Simulation summary

Crystal, Symmetry, Case, Theory, Result, lab value
SnGe3, R3m, "Si substituting for Ge (next to 4 Ge), under +0.5% of biaxial strain in the (0001) plane ({111} on the underlying cubic axes), 1 in 21", PBEsol, unit cell dimension a 4.191 angstrom; cell length c 20.40 angstrom; average bond length at the dopant site (4 nearest neighbors) 2.469 angstrom; atomic volume change ΔΩ/Ω0 -0.238 %, -
KLaO₆Ta₂, "Cmmm, orthorhombic", "P replacing O (site 1 of 3), 1/18 substitution", PBEsol, unit cell dimension a 5.680 angstrom; unit-cell parameter b 5.690 angstrom; cell length c 8.344 angstrom; average bond length at the dopant site (2 nearest neighbors) 2.245 angstrom; atomic volume change ΔΩ/Ω0 4.208 %, -
Co₃NV, "Pm-3m, cubic", -, PBEsol, unit cell dimension a 3.700 angstrom; ρ_calc 7.927 g/cm³; mean nearest-neighbour (NN) spacing 2.003 angstrom; average distance d_avg from V to the 12 nearest atoms 2.616 angstrom, -
ScInN2, Pmn21, -, r2SCAN, unit cell dimension a 3.502 angstrom; unit-cell parameter b 6.940 angstrom; cell length c 4.933 angstrom, -
ordered Ga₀.₇₅Al₀.₂₅P, "P3m1, trigonal", -, PBEsol, unit cell dimension a 3.839 angstrom; cell length c 12.65 angstrom, -
Al₃AsNP, "P3m1, trigonal", "Ge replacing As, 11.1% Ge-doped", r2SCAN, unit cell dimension a 3.648 angstrom; cell length c 9.127 angstrom; average bond length at the dopant site (4 nearest neighbors) 2.378 angstrom; atomic volume change ΔΩ/Ω0 -0.162 %, -
alpha-trisilicon tetranitride, "P31c, trigonal", "S replacing N (site 3 of 4), 1/16 substitution", PBE, unit cell dimension a 7.867 angstrom; cell length c 5.749 angstrom; average bond length at the dopant site (3 nearest neighbors) 2.214 angstrom; atomic volume change ΔΩ/Ω0 3.369 %, -
NbO₆Sr₂Ti, "P4/mmm, tetragonal", -, PBE, unit cell dimension a 5.657 angstrom; cell length c 4.015 angstrom, -
SbNiO3, R3, -, PBE, unit cell dimension a 5.333 angstrom; cell length c 14.59 angstrom, -
B₂S₂Te, -, two-dimensional crystal, PBE, unit cell dimension a 3.124 angstrom; vertical height h between the lowest and highest atoms 6.526 angstrom, -
CaHF (calcium fluoride hydride), "F-43m, cubic", -, PBEsol, unit cell dimension a 5.398 angstrom; ρ_calc 2.537 g/cm³; mean nearest-neighbour (NN) spacing 2.337 angstrom; minimum atomic pair distance r_min 2.337 angstrom, -
Al₅As₄GaP₂, "Cm, monoclinic", -, PBE, unit cell dimension a 6.927 angstrom; unit-cell parameter b 12.00 angstrom; cell length c 6.929 angstrom; ρ_calc 3.463 g/cm³; mean nearest-neighbour (NN) spacing 2.426 angstrom; β angle of the conventional unit cell 109.5 degrees, -
Al₄Sr, -, "slab cut parallel to the (100) plane, film thickness ~9 Å", PBEsol, unit cell dimension a 4.413 angstrom; unit-cell parameter b 11.20 angstrom; mean nearest-neighbour (NN) spacing 2.788 angstrom; vertical height h between the lowest and highest atoms 6.932 angstrom, -
Ru7Rh3, P3m1, -, PBEsol, unit cell dimension a 2.692 angstrom; cell length c 21.32 angstrom, -
GaSb (gallium(III) antimonide), -, "Si replacing Sb, 1/16 substitution", PBEsol, unit cell dimension a 6.072 angstrom; average bond length at the dopant site (4 nearest neighbors) 2.412 angstrom; atomic volume change ΔΩ/Ω0 -1.968 %, -
Al₃AsSb₂, "P3m1, trigonal", "Ge replacing Al (next to 1 As and 3 Sb), 1/12 substitution", PBE, unit cell dimension a 4.305 angstrom; cell length c 10.49 angstrom; average bond length at the dopant site (4 nearest neighbors) 2.676 angstrom; atomic volume change ΔΩ/Ω0 0.786 %, -
NbS₄Se₂W₂, "Cm, monoclinic", -, PBE+D3(BJ), unit cell dimension a 12.27 angstrom; unit-cell parameter b 3.256 angstrom; cell length c 9.605 angstrom; ρ_calc 7.435 g/cm³; mean nearest-neighbour (NN) spacing 2.443 angstrom; β angle of the conventional unit cell 119.6 degrees, -
ordered Sn₀.₁₂₅Ge₀.₈₇₅, "I-42m, tetragonal", "Al replacing Sn, 1/4 substitution", PBE, unit cell dimension a 5.847 angstrom; cell length c 11.73 angstrom; average bond length at the dopant site (4 nearest neighbors) 2.510 angstrom; atomic volume change ΔΩ/Ω0 -1.210 %, -
CdSn2Te3, P-3m1, -, r2SCAN, unit cell dimension a 4.461 angstrom; cell length c 10.77 angstrom, -
ordered In₀.₅Ga₀.₅As₀.₇₅Sb₀.₂₅, "Amm2, orthorhombic", -, PBE, unit cell dimension a 4.310 angstrom; unit-cell parameter b 8.574 angstrom; cell length c 12.23 angstrom, -
Hg₂In, "I4/mmm, tetragonal", -, PBEsol, unit cell dimension a 3.671 angstrom; cell length c 10.72 angstrom; ρ_calc 11.86 g/cm³; mean nearest-neighbour (NN) spacing 3.141 angstrom; minimum atomic pair distance r_min 3.131 angstrom, -
Al₄As₆B₃N, "Cm, monoclinic", "In replacing B (site 1 of 3), 1/9 substitution", PBEsol, unit cell dimension a 6.323 angstrom; unit-cell parameter b 3.650 angstrom; cell length c 21.50 angstrom; average bond length at the dopant site (4 nearest neighbors) 2.579 angstrom; atomic volume change ΔΩ/Ω0 3.569 %, -
CdO₃SZn₃, "Pm, monoclinic", "Ag replacing Cd, +1.5% biaxial strain in the (001) plane (indexed on the ordered cell), 1 in 4", PBEsol, unit cell dimension a 5.555 angstrom; unit-cell parameter b 3.516 angstrom; cell length c 6.127 angstrom; average bond length at the dopant site (4 nearest neighbors) 2.330 angstrom; atomic volume change ΔΩ/Ω0 0.002 %, -
ordered WS₁.₅Se₀.₅, "P3m1, trigonal", "I replacing S (site 3 of 3), 1/12 substitution", rVV10, unit cell dimension a 3.263 angstrom; cell length c 13.01 angstrom; average bond length at the dopant site (3 nearest neighbors) 2.866 angstrom; atomic volume change ΔΩ/Ω0 3.763 %, -
Si₄TaTi₃, "Pmmm, orthorhombic", -, PBE, unit cell dimension a 3.595 angstrom; unit-cell parameter b 4.405 angstrom; cell length c 7.569 angstrom, -
ordered Sc₀.₅In₀.₂₅Al₀.₂₅N, "R-3m, rhombohedral", -, PBEsol, unit cell dimension a 3.145 angstrom; cell length c 30.36 angstrom, -
ordered Ta₀.₇₅Nb₀.₂₅S₂, "Pmm2, orthorhombic", -, PBE+D3(BJ), unit cell dimension a 3.299 angstrom; unit-cell parameter b 11.69 angstrom; cell length c 5.723 angstrom, -
ordered GaSe₀.₅S₀.₅, "P3m1, trigonal", "Sb replacing Se (site 4 of 4), 1/12 substitution", PBE+D3(BJ), unit cell dimension a 3.717 angstrom; cell length c 30.98 angstrom; average bond length at the dopant site (3 nearest neighbors) 2.589 angstrom; atomic volume change ΔΩ/Ω0 0.076 %, -
ordered InP₀.₅Sb₀.₅, "R-3m, rhombohedral", -, PBE, unit cell dimension a 3.995 angstrom; cell length c 21.58 angstrom; ρ_calc 6.388 g/cm³; mean nearest-neighbour (NN) spacing 2.849 angstrom; minimum atomic pair distance r_min 2.765 angstrom, -
AlIn₅N₆, "P3m1, trigonal", "O replacing N (site 4 of 6), 1/24 substitution", PBE, unit cell dimension a 3.507 angstrom; cell length c 17.17 angstrom; average bond length at the dopant site (4 nearest neighbors) 2.234 angstrom; atomic volume change ΔΩ/Ω0 0.537 %, -
F₃ISn₂, "Cmcm, orthorhombic", -, PBEsol, unit cell dimension a 4.268 angstrom; unit-cell parameter b 13.53 angstrom; cell length c 9.052 angstrom; ρ_calc 5.352 g/cm³; mean nearest-neighbour (NN) spacing 2.402 angstrom; minimum atomic pair distance r_min 2.144 angstrom, "a = 4.371, b = 13.502, c = 9.34 Å (diffraction, on the paper's own axes)"
Heusler MnNi₂Sn, -, "Mg replacing Mn, 12.5% Mg-doped", PBEsol, unit cell dimension a 5.978 angstrom; average bond length at the dopant site (8 nearest neighbors) 2.638 angstrom; atomic volume change ΔΩ/Ω0 0.799 %, -